Computed values

ordered MgSe0.25Te0.75 (P3m1), +1.5% biaxial strain parallel to (0001) / vdW-DF-cx / computed energy band gap: 2.2 eV
TaVO5 (Cmmm), at 6 GPa / revPBE / computed energy band gap: 0.0 eV
MoHfLi2O6 (R3) / HSE06@PBE / computed energy band gap: 4.4 eV
ordered SnS0.5Se1.5 (P3m1), -1.5% biaxial strain parallel to (0001) / mBJ / computed energy band gap: 1.0 eV
BiMg2 (P6/mmm) / RPBE+SOC / computed energy band gap: 0.0 eV
In5AlP4As2 (Cm) / DFT (PBEsol) / computed energy band gap: 0.5 eV
rock-salt SrTe (Fm-3m), +2.4% uniaxial strain along [001], other dimensions held / GW (G₀W₀@PBE) / computed energy band gap: 3.0 eV [experiment: unstrained SrTe (Fm-3m): smallest direct gap 3.6 eV (optical spectroscopy)]
MgZn3S2Se2 (Cm), on the lattice of MgCd3S2Se2 / DFT-LDA / computed energy band gap: 1.0 eV